WC run on NbW3Se6Te2 (space group Pm), uniaxial [010] strain of -1.6% (remark: doubtful) finished: density of states within about 0.4 eV of the Fermi energy = 0.290 states/eV per atom
PET-MAD-S 1.6+D3(BJ) (machine-learned potential) run on ScInAlN3 (space group P21) finished: energy relative to the Cc ordering = 0.951 meV/atom
PBEsol run on La2NiTiS6 (space group Fm-3m) finished: formation energy = -1.40 eV/atom
PBEsol run on Fe5Pt2Ni4Ag (space group Pmm2) finished: calculated energy band gap = 0.00 eV
rigid-ion Morse (force field) run on Mg3Zn2O5 (space group R-3m), -4.5% biaxial strain parallel to (0001), zero out-of-plane strain finished: energy difference ΔE with respect to the unstrained lattice = 57.70 meV/atom, direction-averaged in-plane stress σ_ip (positive for tension) = -24.63 GPa
vdW-DF-cx run on HfCoPt6 (space group P4/mmm) finished: calculated energy band gap = 0.00 eV
PBE run on alpha-CaF2, +1% biaxial strain parallel to (001) finished: energy difference ΔE with respect to the unstrained lattice = 1.417 meV/atom, direction-averaged in-plane stress σ_ip (positive for tension) = 1.681 GPa
r2SCAN run on NiAl7 (space group C2/m), -2.25% biaxial strain parallel to (001), zero out-of-plane strain finished: calculated energy band gap = 0.00 eV
MACE-MPA-0 (machine-learned potential) run on InGaAl2O6 (space group R3), uniaxial ε_[11-20] = +3%, ε_⊥ = 0 finished: energy difference ΔE with respect to the unstrained lattice = 9.645 meV/atom, uniaxial normal stress (compression negative) = 9.998 GPa
LDA run on Bi2Sb2Te3Se3, sheet, biaxially strained in plane by +0.8% finished: calculated minimum direct band gap = 0.762 eV
PBE run on Cs2TaNbO6 (space group Pmm2), -3.6% biaxial strain parallel to (001), zero out-of-plane strain (remark: doubtful) finished: hole effective mass m_h* harmonically averaged over directions = 1.547 m_e
PET-OMat-S (machine-learned potential) run on Co4GeSi3 (space group Pm) (remark: without LO-TO splitting) finished: highest optical phonon frequency at Γ = 402 cm-1
LDA run on w-BN (space group P63mc) finished: average volume per atom = 5.8 Å³ per atom [experimental value: BN (F-43m): volume = 5.91 Å³/atom (diffraction)]
PBE run on TaSi3C4 (space group P3m1) finished: formation energy = -0.13 eV/atom
PET-MAD-S 1.6 (machine-learned potential) run on SiS2 (space group Pa-3) (remark: doubtful: it includes the strain energy of another functional's geometry) finished: formation energy = -0.22 eV/atom [experimental value: SiS2 (Ibam): formation enthalpy = -250.6 kJ/mol (298 K)]
MACE-MPA-0 (machine-learned potential) run on TiFe5Co6 (space group P2/m), +2.25% shear strain between [001] and [010] finished: energy difference ΔE with respect to the unstrained lattice = 2.498 meV/atom, shear stress component = 2.978 GPa
PBE run on VAl3N (space group Pm-3m), on the lattice of VFe3N (remark: doubtful) finished: magnetic moment per atom = 0.15 μ_B/atom
vdW-DF run on Sn2S3Se (space group Imm2), uniaxial ε_[100] = +2.4%, ε_⊥ = 0 finished: electron band mass = 0.43 m_e
PBE run on InB3P4 (space group P-43m), uniaxial ε_[111] = +2.4%, ε_⊥ = 0 finished: mean nearest-neighbor separation = 2.114 Å, smallest first-neighbour distance of indium = 2.377 Å, maximum first-shell bond length around indium = 2.383 Å
r2SCAN run on Ni3Cu3Sn2 (space group R3m), at 1.5 GPa finished: lattice parameter a = 4.197 Å, lattice parameter c = 20.66 Å, crystallographic density D_x = 9.546 g cm⁻³, mean nearest-neighbor separation = 2.548 Å, smallest first-neighbour distance of copper = 2.532 Å, maximum first-shell bond length around copper = 2.998 Å
PET-OMat-S (machine-learned potential) run on HfSn3S8 (space group P4/mmm), at p = 5 GPa finished: average volume per atom = 20.8 Å³ per atom
PBE run on RuCoNiSi6 (space group P3m1), -2% uniaxial strain along [1-100] finished: density of states within about 0.2 eV of the Fermi energy = 0.356 states/eV per atom
MACE-MPA-0 (machine-learned potential) run on NiMoP2 (space group P63/mmc), uniaxial [0001] strain of -1.2% (remark: without LO-TO splitting) finished: highest optical phonon frequency at Γ = 309 cm-1
vdW-DF-cx run on cubic ZrO2 (remark: without LO-TO splitting) finished: highest optical phonon frequency at Γ = 568 cm-1 [experimental value: ZrO2 (monoclinic, P21/c): highest zone-centre phonon = 753 cm⁻¹ (powder, Raman spectroscopy)]
SevenNet-l3i5 (machine-learned potential) run on GaB3As2Sb2 (space group P3m1), uniaxial [0001] strain of +0.8% finished: average volume per atom = 18.0 Å³ per atom
B3PW91 run on AlSb finished: calculated minimum direct band gap = 2.912 eV [experimental value: smallest direct gap = 2.3 eV (300 K)]
r2SCAN run on GaLuO3 (space group Imm2) (remark: doubtful) finished: hole effective mass m_h* harmonically averaged over directions = 1.003 m_e
HSE06 run on ZrCl4 (space group C2/c), on the lattice of TiCl4 finished: calculated minimum direct band gap = 4.628 eV
PBE run on Ga2AlN3 (space group P-3m1) finished: crystallographic density D_x = 6.197 g cm⁻³, mean nearest-neighbor separation = 2.091 Å, lattice parameter a = 2.974 Å, lattice parameter c = 7.292 Å, mean distance between the gallium site and the 6 closest atoms = 2.124 Å
r²SCAN+rVV10 run on Mg2ZrTiO6 (space group P4/mmm) finished: wavenumber of the lowest-lying optical phonon at the Brillouin zone centre (negative if imaginary) = -314.5 cm-1
r²SCAN+rVV10 run on MoWS2Se2 (space group P-6m2), +1.5% biaxial strain parallel to (0001) finished: electron band mass = 0.41 m_e
PET-OMat-S (machine-learned potential) run on CuGaS2 (space group R3m) finished: average volume per atom = 19.3 Å³ per atom [experimental value: CuGaS2 (I-42d): volume = 18.72 Å³/atom (diffraction)]